Calculated properties

Compound, Space group, Case, Theory, Volume [Å³/atom], lab value
SmAgSe2, P-421m, -, r2SCAN+rVV10, 25.3, -
Ga2O3, I4/mmm, -, r2SCAN+rVV10, 10.1, "Ga2O3 (C2/m): volume 10.44 Å³/atom (273 K, diffraction)"
In5SrY4, P4/mmm, -, PBE, 28.1, -
Cu2GeSiTh, I4mm, -, r2SCAN, 17.0, -
C2ClLa2, Imma, -, r2SCAN, 20.7, -
NbO2Br, Pnma, -, r2SCAN+rVV10, 17.3, -
As2NdNi2, Pnma, NSP calculation, r2SCAN, 17.4, As2NdNi2 (P4/nmm): volume 16.15 Å³/atom (diffraction)
KPZn, P-6m2, -, r2SCAN, 24.3, KPZn (P63/mmc): volume 24.48 Å³/atom (diffraction)
monoclinic GaTe, C2/m, -, HSE06+D3, 28.5, volume 29.94 Å³/atom (diffraction)
Al3Si4Zr3, Cmmm, -, r2SCAN, 16.8, -
In5Y3, Cmcm, -, PBE, 26.1, -
ClNZr, P-3m1, -, r2SCAN+D4, 18.5, ClNZr (R-3m): volume 17.29 Å³/atom (diffraction)